Calculated properties

Within WC, NiAl2 (space group Fm-3m) is found to have a density of states within about 0.4 eV of the Fermi level of 0.451 states/eV per atom.
LaCu4In (space group F-43m, cubic) (+2% biaxial strain in the (001) plane, other dimensions held) was studied in r2SCAN meta-GGA, where its energy relative to the unstrained cell equals 8.573 meV/atom and its mean in-plane stress, positive in tension equals 3.920 GPa.
Pb3SnSeTe3 (space group P4/mmm, tetragonal) was studied in r2SCAN meta-GGA (remark: doubtful: the gap is so narrow that the bands may be crossed or inverted), where its theoretical smallest direct gap equals 0.058 eV.
Mg2CdTeO6 (space group R3, rhombohedral) was studied in DFT (PBEsol), where its volume equals 11 Å³ per atom.
Ga4Se3S2 (space group C2/m, monoclinic) was studied in MACE-MPA-0 (machine-learned potential), where its volume equals 22 Å³ per atom.
brookite (TiO2) (+0.8% uniaxial strain along [001]) was studied in r2SCAN+D3(BJ)-ATM, where its lowest optical phonon at the zone centre (negative if imaginary) equals 124.6 cm⁻¹, its mean electronic relative permittivity equals 6.353 and its long-wavelength refractive index (mean over directions) equals 2.521. Experiment gives unstrained TiO2 (brookite, Pbca) a refractive index of 2.6 (at 589 nm, single listed value). Experiment gives unstrained TiO2 (rutile, P42/mnm) an electronic permittivity of 7.37 (weighted mean over directions).
Cu2ZnGeTe3Se (space group P1, triclinic) was studied in SevenNet-l3i5 (machine-learned potential), where its formation energy equals -0.2 eV per atom.
Mg3Sc2O6 (space group R3m, rhombohedral) was studied in MACE-MPA-0+D3(BJ) (machine-learned potential), where its volume equals 12 Å³ per atom.
Within PET-OMAD-S (machine-learned potential), ZrSiC2 (space group Pmn2_1, orthorhombic) is found to have a volume of 12 Å³ per atom.
Within DFT (PBEsol), TiW3N4 (space group P-6m2) is found to have a density of 13.83 g/cm³, a mean distance to the nearest neighbour of 2.137 Å, a lattice constant a of 2.824 Å, a lattice constant c of 11.39 Å and a mean distance from the W site to its 6 nearest neighbours of 2.172 Å.
Within WC, LaCuO3 (space group R-3c) is found to have a volume of 11 Å³ per atom. In the lab, LaCuO3 (R-3c) shows a volume of 11.54 Å³/atom (diffraction).
Within HSE06 hybrid DFT, B7P2As3Sb2 (space group R3m, rhombohedral) (+3.6% biaxial strain in the (11-20) plane, other dimensions held) is found to have a theoretical band gap of 0.8 eV.